Simulation summary

formula; symmetry; system; experiment; theory; remark; result
BaAl2SnO6; I-42m; -; -; DFT (r2SCAN); -; calculated smallest direct gap 1.315 eV
Na2NiO2; I4/mmm; -; -; r²SCAN0; -; largest spin moment on one atom 1.549 μB
TaNbP2; Imm2; -; -; PET-OMat-S+D3(BJ) (machine-learned potential); -; bulk modulus 208 GPa
SnGe3Si2N8; Pm; -; -; LAK; -; calculated band gap 2.77 eV
corundum-type Ga2O3; -; -; -; DFT (LDA); doubtful: it includes the strain energy of another functional's geometry; energy relative to the C2/m structure 0.83 meV/atom
WS2; P63/mmc, No. 194; +1% biaxial strain parallel to (0001); -; CHGNet 0.3.0+D3(BJ) (machine-learned potential); -; "energy relative to the unstrained cell 2.442 meV/atom; mean in-plane stress, positive in tension 2.306 GPa"
Sr2HfSnO6; P4/m; -1% biaxial strain in the (001) plane; -; DFT (PBEsol); -; "lattice constant a 5.638 Å; lattice constant c 4.164 Å; density 7.131 g/cm³; mean distance to the nearest neighbour 2.157 Å; shortest distance from Sr to its first shell of neighbours 2.599 Å; longest distance from Sr to its first shell of neighbours 2.819 Å"
SrAu5; P6/mmm, No. 191; -; -; vdW-DF-cx; -; calculated band gap 0.00 eV
TaN; P63/mmc, No. 194; -; volume 9.89 Å³/atom (diffraction); DFT (PBE); -; volume 10.8 Å³ per atom
K2S3; Cmc21; -1.5% biaxial strain in the (001) plane; unstrained K2S3 (Cmc21): volume 27.08 Å³/atom (diffraction); PET-OMAD-S (machine-learned potential); -; volume 25.6 Å³ per atom
Cu2InAlO4; P-3m1; -; -; DFT (LDA); -; calculated band gap 0.75 eV
SnZrTaSe6; -; sheet; -; DFT (PBEsol); -; density of states within about 0.2 eV of the Fermi level 0.251 states/eV per atom
PbSO3; P21/m; -2% uniaxial strain along [001]; -; DFT (PBEsol); -; "energy relative to the unstrained cell 1.265 meV/atom; uniaxial stress, positive in tension -1.302 GPa"
Fe5Rh4Cu; P4/m, No. 83; -; -; DFT (PBEsol); -; net moment 1.95 μB per atom
Cd2SbBr; P3m1, No. 156; -; -; DFT (PBEsol); -; "density 5.200 g/cm³; mean distance to the nearest neighbour 2.771 Å; lattice constant a 4.708 Å; lattice constant c 7.097 Å; mean distance from the Cd site to its first shell of neighbours 2.811 Å"
2H-WSe2; -; [1-100] axis strained uniaxially by +0.8%; unstrained WSe2 (P63/mmc): volume 20.26 Å³/atom (diffraction); MACE-MPA-0+D3(BJ) (machine-learned potential); -; volume 20.7 Å³ per atom
PbSi4C5; I-4m2; -; -; PET-OMat-S (machine-learned potential); -; lowest optical phonon at the zone centre (negative if imaginary) 105.6 cm⁻¹
BaCaTi2O6; P4/mmm, No. 123; [110] axis strained uniaxially by +0.5%; -; DFT (PBEsol); -; volume 12.0 Å³ per atom
ScAlO3; R32, No. 155; at the lattice parameters of InAlO3; -; DFT (LDA); -; hole mass (harmonic mean over directions) 1.128 m_e
MgZn5O6; P-3m1; -2% uniaxial strain along [11-20]; -; WC; -; mean electron mass 0.22 electron masses
Zr2Ti2NbN5; Immm, No. 71; at a pressure of 4 GPa; -; DFT (PBEsol); -; volume 10.5 Å³ per atom
RuMoP; P-62m, No. 189; at the lattice parameters of ZrMoP; -; DFT (PBEsol); -; net moment 0.13 μB per atom
TiSTe; -; sheet, uniaxially strained by +1% along a shortest lattice vector; -; DFT (r2SCAN); -; "mean distance to the nearest neighbour 2.533 Å; height between the outermost atoms 3.052 Å; shortest distance from S to its first shell of neighbours 2.402 Å; longest distance from S to its first shell of neighbours 2.409 Å; transverse strain in the plane -0.251 %"
InAlO3; R3c, No. 161; -1% biaxial strain parallel to (0001); -; DFT (PBEsol); -; strain normal to the (0001) plane 0.752 %
ZrCo6Ge6; P6/mmm, No. 191; -; -; DFT (LDA); -; density of states within about 0.4 eV of the Fermi level 0.717 states/eV per atom
MgZnHg6SeSTe6; R3m, No. 160; -1.5% biaxial strain parallel to (0001); -; DFT (PBEsol); -; "lattice constant a 8.787 Å; lattice constant c 22.18 Å; density 7.290 g/cm³; mean distance to the nearest neighbour 2.623 Å; shortest distance from S to its first shell of neighbours 2.336 Å; longest distance from S to its first shell of neighbours 2.630 Å"
HfTaSe4; -; sheet; -; DFT (LDA); -; density of states within about 0.2 eV of the Fermi level 0.365 states/eV per atom
BaSrF2Br2; R-3m; -; -; DFT (PBEsol); doubtful; hole mass (harmonic mean over directions) 4.180 m_e
Ni2PAs; C2/m, No. 12; biaxially strained by +2.4% in the (100) plane, cell otherwise fixed; -; SevenNet-l3i5 (machine-learned potential); -; "energy relative to the unstrained cell 14.37 meV/atom; mean in-plane stress, positive in tension 6.730 GPa"
beta-NaAsF6; -; at the lattice parameters of NaPF6; -; DFT (PBE); doubtful; hole mass (harmonic mean over directions) 4.975 m_e
2H-SnS2; P-3m1; -; band gap 2.17 eV; PBE0; -; calculated band gap 2.82 eV
Ba3HfF10; Pmmm, No. 47; at the lattice parameters of Pb3HfF10; -; BLYP; doubtful; hole mass (harmonic mean over directions) 2.056 m_e